DFT results

According to r2SCAN+rVV10, Ta3Re2S in P4/nmm has a ΔEf of -0.5 eV per atom. In experiments on TlS (I4/mcm), the formation enthalpy is -52.72 kJ/mol (298 K). At the r2SCAN+rVV10 level, TlS in Pnma shows a ΔEf of -0.3 eV per atom. At the DFT-r2SCAN level, BeTe in P4₂/mnm shows a ΔEf of -0.4 eV per atom. According to PBE0, Lu₃BO₆ in Cmc2₁ has a ΔEf of -3.4 eV per atom. According to r2SCAN+U, ZrVF6 in P4/mmm has a ΔEf of -3.6 eV per atom. According to r2SCAN+rVV10, CsFe2F6 in Imma has a ΔEf of -2.8 eV per atom. At the r2SCAN+rVV10 level, CsTlCdCl4 in P21/m shows a ΔEf of -1.6 eV per atom. At the r2SCAN+U level, FeMnRbF₆ in Imma shows a ΔEf of -2.9 eV per atom. According to r2SCAN+U, NiRuO₄H in Pm has a ΔEf of -1.1 eV per atom. At the r2SCAN+U level, Mo₂AlLi₃O₆ in C2/m shows a ΔEf of -2.4 eV per atom. At the DFT-r2SCAN level, Re₄B₅ in P6₃/mmc shows a ΔEf of -0.4 eV per atom. At the r2SCAN+U level, Fe₂LiRb₄O₈ in Pmn2₁ shows a ΔEf of -1.5 eV per atom. According to r2SCAN+U, CrCoLiO₃ in C2/m has a ΔEf of -2.0 eV per atom. At the DFT-PBE level, V11Pt5 in P-4m2 shows a ΔEf of -0.4 eV per atom. At the r2SCAN+rVV10 level, Y2MnS4 in Cmc21 shows a ΔEf of -2.0 eV per atom. Measurements on HfO2 (P21/c) find a formation enthalpy of -1117 kJ/mol (298 K). According to DFT-r2SCAN, HfO2 in P42/nmc has a ΔEf of -3.8 eV per atom.